DFT results

In experiments on Bi2Te3 (R-3m), the volume is 33.95 Å³/atom (diffraction). Within PET-OMat-S+D3(BJ) (machine-learned potential), rhombohedral Bi₂Te₃ (R3̄c, no. 167) is found to have an atomic volume of 37.4 Å³/atom. Within r²SCAN, ScMnNi4 (F-43m) is found to have an atomic volume of 12.7 Å³/atom. wurtzite MgSe (P6₃mc, no. 186) (ε_biax = +1.5% in the (112̄0) plane) was studied in GGA-PBEsol, where its atomic volume equals 26.5 Å³/atom. trigonal Al₂TaC₃ (P3̄m1, no. 164) was studied in MACE-MPA-0 (machine-learned potential), where its atomic volume equals 10.4 Å³/atom. In the lab, unstrained Bi2GeO5 (Cmc21) shows a volume of 14.46 Å³/atom (diffraction). Within PET-OMAD-S (machine-learned potential), orthorhombic Bi₂GeO₅ (Cmc2₁, no. 36) (ε_biax = -0.75% in the (100) plane) is found to have an atomic volume of 14.3 Å³/atom. Measurements on unstrained GaS (P63/mmc) find a volume of 21.57 Å³/atom (diffraction). 2H-GaS (uniaxial strain ∥ [112̄0]: +3%) was studied in DFT-LDA, where its atomic volume equals 21.0 Å³/atom. Within PET-MAD-S 1.6 (machine-learned potential), orthorhombic Sc₄CS₃ (Cmmm, no. 65) is found to have an atomic volume of 16.6 Å³/atom. Within r2SCAN+D3(BJ), trigonal SnHfSSe₃ (P3m1, no. 156) is found to have an atomic volume of 24.9 Å³/atom. AlBNAs (R3m) (-3% biaxial strain in the (11-20) plane) was studied in PET-OMAD-S (machine-learned potential), where its atomic volume equals 11.8 Å³/atom. Within MACE-MPA-0 (machine-learned potential), monoclinic ordered Ba₀.₂Ca₀.₈Te (C2/m, no. 12) (ε_biax = -1.5% in the (001) plane) is found to have an atomic volume of 34.4 Å³/atom. Within DFT-LDA, cubic HfTaF₆ (Fm3̄m, no. 225) (remark: doubtful: a missing or small moment may come from starting with too little spin, or none) is found to have an atomic volume of 16.8 Å³/atom. rhombohedral CuAgS₂C₂O₆F₆ (R3, no. 146) was studied in optPBE-vdW, where its atomic volume equals 13.6 Å³/atom. Within HSE, D023 Pd₃In is found to have an atomic volume of 16.0 Å³/atom. Within EAM (force field), Pt3Ag2Cu (P-3m1) is found to have an atomic volume of 14.6 Å³/atom. Pb2CGe (P3m1) was studied in HSEsol+SOC, where its atomic volume equals 23.6 Å³/atom. monoclinic Sr₂Sc₂O₂S₃ (C2/m, no. 12) was studied in MACE-MPA-0+D3(BJ) (machine-learned potential), where its atomic volume equals 19.0 Å³/atom. Measurements on unstrained Fe3Si (Fm-3m) find a volume of 11.34 Å³/atom (diffraction). D03 Fe₃Si (uniaxial strain ∥ [110]: -1.2%) was studied in HSE, where its atomic volume equals 12.2 Å³/atom. monoclinic ordered In₀.₂₅Al₀.₇₅Sb (Cm, no. 8) was studied in DFT-LDA, where its atomic volume equals 30.0 Å³/atom. Within GGA-PBEsol, Au6ZnCu2 (P-1) is found to have an atomic volume of 15.4 Å³/atom. trigonal ZrSiC₂ (P3m1, no. 156) (at p = 7.5 GPa) was studied in GGA-PBEsol, where its atomic volume equals 12.6 Å³/atom. In experiments on unstrained BN (F-43m), the volume is 5.91 Å³/atom (diffraction). Within GGA-PBEsol, BN (F-43m) (+1.2% uniaxial strain along [001]) is found to have an atomic volume of 5.9 Å³/atom. cubic MgSc₂Al (Fm3̄m, no. 225) was studied in HSE, where its atomic volume equals 20.7 Å³/atom. tetragonal HfSc₂Ru₃ (P4/mmm, no. 123) was studied in r²SCAN, where its atomic volume equals 16.5 Å³/atom. Within optB88-vdW, HfPt2Ga (P63/mmc) is found to have an atomic volume of 17.3 Å³/atom.